Simulation summary

CsRbAgBi (Amm2) by GGA-PBEsol -> hole mass (harmonic mean over directions) 3.339 m_e, shear modulus (Hill average) 5.51 GPa, Young's modulus (Hill average) 14.66 GPa, energy relative to the P21/m structure 7.16 meV/atom, Poisson's ratio (Hill average) 0.329
In<sub>3</sub>Al<sub>3</sub>As<sub>4</sub>P<sub>2</sub> (Cm), at 0.5 GPa by r2SCAN meta-GGA -> hole mass (harmonic mean over directions) 0.256 m_e
CsPbBr3 (P4/mbm), +2.4% biaxial strain in the (001) plane, other dimensions held by GGA-PBEsol -> hole mass (harmonic mean over directions) 0.200 m_e, energy relative to the unstrained cell 5.398 meV/atom, mean in-plane stress, positive in tension 0.910 GPa; vs experimental value: unstrained CsPbBr3 (Pnma): hole mass 0.24 m_e (single crystal, angle-resolved photoelectron spectroscopy)
In<sub>4</sub>Ga<sub>3</sub>AlP<sub>8</sub> (P-4m2) by r2SCAN meta-GGA -> hole mass (harmonic mean over directions) 0.226 m_e, median energy of the optical transitions 4.703 eV